Q: What does WC give for Sc$_{4}$AuAg$_{2}$Cd (R-3m)?
A: The density of states N(E) averaged over approximately E$_{F}$ ± 0.2 eV is 0.888 states/eV per atom.

Q: What does HSE06 give for BaLi$_{4}$As$_{2}$ (R-3m)?
A: The volume per atom is 20.4 Å³/atom.

As measured, InSe (P63/mmc) has a band gap of 1.34 eV (as the energy of the lowest free exciton, at 17 K, by optical absorption, on a single crystal).
Task: estimate the TM result for beta-InSe (P63/mmc) (+3.6% shear strain between [1-100] and [11-20]).
Answer: calculated minimum direct band gap 0.741 eV

Q: What does PBEsol give for CaTcF6 (R-3) (-3% biaxial strain in the (0001) plane) (remark: doubtful: the cell's symmetry or starting geometry may have kept it from a lower structure)?
A: The ΔE vs. the undeformed cell is 4.539 meV per atom and the mean in-plane stress σ$_{∥}$ (positive = tensile) is -1.225 GPa.

Task: estimate the r2SCAN result for MnNi$_{5}$Cu$_{2}$ (I4/mmm) (under 12 GPa pressure).
Answer: density of states N(E) averaged over approximately E$_{F}$ ± 0.2 eV 0.517 states/eV per atom, electron spin polarization in an energy window around E$_{F}$ -43.63 % and maximum atom-resolved spin moment 3.410 Bohr magnetons

Task: estimate the HSE06 result for ordered CaAl$_{1.5}$Ga$_{0.5}$Te$_{4}$ (C2).
Answer: calculated bandgap 2.79 eV

Task: estimate the PBEsol result for Rh$_{3}$Ni (R-3m) (lattice parameters set to Co$_{3}$Ni values).
Answer: density of states N(E) averaged over approximately E$_{F}$ ± 0.2 eV 1.226 states/eV per atom, ⟨v$_{F}$⟩ 4.370 10⁵ m/s, electron spin polarization in an energy window around E$_{F}$ -3.63 % and maximum atom-resolved spin moment 0.138 Bohr magnetons

Q: What does rVV10 give for ZrNbSe3Te (Pm) (-3% biaxial strain in the (001) plane)?
A: The calculated bandgap is 0.00 eV.